DFT results

alpha-SnSe was studied in DFT-r2SCAN, where its magnetization M equals 0.00 Bohr magnetons per atom. Within r²SCAN+U, VTaO$_{4}$ (I4$_{1}$md, tetragonal) is found to have a density of 7.38 g/cc and a formation energy with respect to competing phases of -46 meV/atom. The (10$\bar{1}$7) facet of CaBaPCl (R3m, rhombohedral) was studied in DFT-r2SCAN, where its surface formation energy equals 0.41 J/m^2. The (11-22) surface of Rb3BSe3 (P63/m) was studied in DFT-r2SCAN, where its surface formation energy equals 0.20 J/m^2. CuCrS2 (P63mc) was studied in DFT-HSE06, where its calculated E$_{gap}$ equals 1.59 eV. Experimentally, CuCrS2 (R3m) has a band gap of 0.83 eV (nanostructure, UV-vis-NIR absorption). ordered Mg$_{0.5}$Hg$_{0.5}$Te (R3m, rhombohedral) was studied in r²SCAN+rVV10, where its bulk modulus K equals 41 GPa. Within r²SCANh, Nb$_{2}$SrO$_{4}$ (Pbcm, orthorhombic) is found to have an ε$_{s}$ of 12.2. Within DFT-HSE06, ordered Ta$_{1.25}$Nb$_{0.75}$O$_{3}$ (P321, trigonal) is found to have a calculated E$_{gap}$ of 0.66 eV.